First-principles data

Task: estimate the PBE0+SOC result for In₂GaAlN₄ (R3m).
Answer: theoretical smallest direct gap 2.296 eV

Q: What does DFT-LDA give for Ra₂AuInO₄ (P4/mmm) (+1.5% biaxial strain in the (110) plane, other dimensions held)?
A: The theoretical smallest direct gap is 0.896 eV.

Q: What does HSE give for Na₂CdSnTe₄ (I-4)?
A: The theoretical smallest direct gap is 1.964 eV and the hole mass (harmonic mean over directions) is 0.461 m_e.

Q: What does AM05 give for Zn2Mg2SeTe3 (R3m) (+2% uniaxial strain along [11-20], other dimensions held)?
A: The theoretical smallest direct gap is 1.586 eV.

Q: What does DFT-LDA give for Ca₂BiBr (R-3m) (+2% uniaxial strain along [0001])?
A: The theoretical smallest direct gap is 0.480 eV.

Task: estimate the HSE12s result for Ge3SiO8 (P2/m).
Answer: theoretical smallest direct gap 4.875 eV

Q: What does HSE give for Ga2S2Te (I41md)?
A: The theoretical smallest direct gap is 3.188 eV.

Task: estimate the GW (G₀W₀@HSE06) result for RbAuICl (R3m).
Answer: theoretical smallest direct gap 6.564 eV

Q: What does MS-B86bl give for α-BiFeO₃?
A: The theoretical smallest direct gap is 1.604 eV.

In experiments on As2S3 (phase not stated), the smallest direct gap is 2.9 eV (single crystal, optical absorption and reflectivity).
Q: What does rev-vdW-DF2 give for As₂S₃ (C2/m)?
A: The theoretical smallest direct gap is 1.013 eV.

Task: estimate the evGW@r2SCAN result for ordered In₀.₄Al₀.₆N (R3m) (at 5 GPa).
Answer: theoretical smallest direct gap 2.456 eV

Experiment gives N2 (Pa-3) an optical gap of 8.5 eV (film, 6 K, VUV absorption).
Task: estimate the vdW-DF3-opt1 result for N (C2221).
Answer: theoretical smallest direct gap 7.188 eV

Q: What does r²SCAN give for HfThCl₈ (I-4m2) (+1.5% biaxial strain in the (110) plane, other dimensions held)?
A: The theoretical smallest direct gap is 3.814 eV.

Q: What does HSE06+D3(BJ) give for Hf₂PtS₄Se₂ (P3m1)?
A: The theoretical smallest direct gap is 1.982 eV.

Q: What does HISS give for Cs₂SnHgBr₆ (R-3) (+3.6% biaxial strain in the (0001) plane)?
A: The theoretical smallest direct gap is 2.088 eV.

Task: estimate the HSE result for CdHg₂Zn₃S₆ (P3m1).
Answer: theoretical smallest direct gap 1.283 eV

Task: estimate the rVV10 result for ordered Hf₀.₅Ti₀.₅S₃ (Pm).
Answer: theoretical smallest direct gap 0.676 eV

Q: What does GGA-PBEsol give for GaAl2BP4 (Pm)?
A: The theoretical smallest direct gap is 0.802 eV.

Q: What does mBJ give for Sc₂InAl₃N₆ (P-3m1)?
A: The theoretical smallest direct gap is 2.857 eV.

Q: What does WC give for Ba₂GeSe₄ (Ama2) (-1.6% biaxial strain in the (001) plane)?
A: The theoretical smallest direct gap is 1.854 eV.

Task: estimate the DD-r2SCANH result for Li₂Mg₂TlGaO₆ (C2).
Answer: theoretical smallest direct gap 4.633 eV

Task: estimate the GW (G₀W₀@PBE) result for Na₂HgSiS₃Se (Cm) (on the lattice of Ag2HgSiS3Se).
Answer: theoretical smallest direct gap 2.788 eV

Task: estimate the DD-r2SCANH result for ScNaTe₂ (P-42₁m) (on the lattice of ScAgTe2).
Answer: theoretical smallest direct gap 1.339 eV

Q: What does HSE give for AlInGa₂S₄Se₂ (P1) (+2.4% uniaxial strain along [010])?
A: The theoretical smallest direct gap is 1.790 eV, the energy relative to the unstrained cell is 1.802 meV/atom and the uniaxial stress, positive in tension is 0.969 GPa.

Q: What does HSE give for MgCdGe2As4 (I-4) (-1% uniaxial strain along [100])?
A: The theoretical smallest direct gap is 1.062 eV, the energy relative to the unstrained cell is 0.464 meV/atom and the uniaxial stress, positive in tension is -0.588 GPa.

Q: What does HSE give for KCuCl2 (I-42d) (+1.5% biaxial strain in the (001) plane, other dimensions held)?
A: The theoretical smallest direct gap is 2.944 eV.

Q: What does HSE give for HgZn₃S₃Te (P3m1) (remark: doubtful: the run may have ended in a false, metastable or unconverged electronic or spin state)?
A: The theoretical smallest direct gap is 0.339 eV.

Q: What does HISS give for Zr₂N₂Se (P6₃/mmc)?
A: The theoretical smallest direct gap is 2.961 eV.

Q: What does evGW0@PBEsol give for AgHS (Aem2) (-0.75% biaxial strain in the (100) plane)?
A: The theoretical smallest direct gap is 3.827 eV.

Q: What does HSE give for In₂Al₃PAs₄ (I-4m2) (+3.6% shear strain between [001] and [100])?
A: The theoretical smallest direct gap is 1.728 eV.

As measured, unstrained LaNbO4 (monoclinic fergusonite, C2/c) has a band gap of 4.35 eV (powder, UV-vis diffuse reflectance).
Q: What does HSE give for LaNbO4 (I41/a) (-0.8% biaxial strain in the (001) plane)?
A: The theoretical smallest direct gap is 5.982 eV, the energy relative to the unstrained cell is 1.447 meV/atom and the mean in-plane stress, positive in tension is -2.077 GPa.

Measurements on unstrained SnS2 (P-3m1) find a smallest direct gap of 2.88 eV (optical measurement).
Q: What does DD-r2SCANH give for 1T-SnS₂ (+3.6% shear strain between [0001] and [11-20])?
A: The theoretical smallest direct gap is 2.981 eV.